Co12Cu3Pd in No. 187
functional: r2SCAN
cell volume per atom: 11.2 Å^3/atom

Cs4CuAgAs2 in C2/m
functional: PBEsol
cell volume per atom: 34.3 Å^3/atom

MgCu2SiSe3Te in No. 8
functional: PBEsol
cell volume per atom: 22.9 Å^3/atom

NiTi in P21/m
functional: LDA
cell volume per atom: 12.9 Å^3/atom
expt.: volume 13.69 Å³/atom (diffraction)

AcFBrI in No. 160
functional: r²SCAN+D3(BJ)
cell volume per atom: 31.5 Å^3/atom

RhPt4 in No. 166
functional: PBEsol
cell volume per atom: 14.7 Å^3/atom

WPd4 in No. 87
functional: EAM (force field)
cell volume per atom: 15.5 Å^3/atom

Co4InAl3 in No. 47
functional: r2SCAN
cell volume per atom: 12.2 Å^3/atom

Ba2NH in No. 164
functional: HSE06
cell volume per atom: 23.0 Å^3/atom
expt.: Ba2NH (R-3m): volume 23.97 Å³/atom (293 K, diffraction)

AlInO2 in No. 107
functional: SG4
cell volume per atom: 15.0 Å^3/atom

PdCrO4 in No. 109
functional: r2SCAN
cell volume per atom: 10.0 Å^3/atom

Y6MoSb2 in No. 189
functional: r2SCAN
cell volume per atom: 28.1 Å^3/atom

Pb8Bi4I3Br in No. 166
functional: PET-MAD-S 1.6 (machine-learned potential)
cell volume per atom: 37.7 Å^3/atom

FeCoNi6 in No. 225
functional: HISS
cell volume per atom: 11.2 Å^3/atom

Mg6ZnIn2 in P-62m
functional: r²SCAN+rVV10
cell volume per atom: 21.2 Å^3/atom

Ac2S2Te in No. 164
functional: r2SCAN
cell volume per atom: 33.6 Å^3/atom

Pt4PdZn5 in No. 123
functional: PET-MAD-S 1.6 (machine-learned potential)
cell volume per atom: 14.1 Å^3/atom

CsBiN in No. 12
functional: PET-OMat-S (machine-learned potential)
remark: doubtful: it relaxed to a cell whose proportions differ from the given one's by over 8%
cell volume per atom: 42.4 Å^3/atom

GaAl2B2N5 in No. 44
functional: PET-MAD-S 1.6 (machine-learned potential)
cell volume per atom: 8.6 Å^3/atom

Be6NiZn in No. 166
functional: r²SCAN+rVV10
cell volume per atom: 8.8 Å^3/atom

CdZn2SSe2 in No. 21
functional: r2SCAN
cell volume per atom: 21.2 Å^3/atom

Zr4C3P in No. 166
functional: PBEsol
cell volume per atom: 14.0 Å^3/atom

PdAu3Cu4Sn4 in No. 107
functional: r2SCAN
cell volume per atom: 17.8 Å^3/atom

FeNi6 in No. 139
functional: r2SCAN
cell volume per atom: 10.7 Å^3/atom

Ta2V2Si4As3P in No. 107
functional: SevenNet-0 (machine-learned potential)
cell volume per atom: 15.2 Å^3/atom

MnAsSeS3 in P-1
functional: rev-vdW-DF2
cell volume per atom: 19.7 Å^3/atom

Ba2AuP in R3m
functional: PBEsol
cell volume per atom: 34.8 Å^3/atom

Mn3IrSi in No. 198
functional: r2SCAN
remark: doubtful
cell volume per atom: 14.4 Å^3/atom

Ag8In3 in C2/m
functional: PBEsol
cell volume per atom: 17.9 Å^3/atom

YCuMoWO8 in P1
functional: BEEF-vdW
cell volume per atom: 13.4 Å^3/atom

Ru2Pd2SbAs in No. 115
functional: MS-B86bl
cell volume per atom: 17.0 Å^3/atom

BaCu2Si in No. 12
functional: HSE06
cell volume per atom: 21.7 Å^3/atom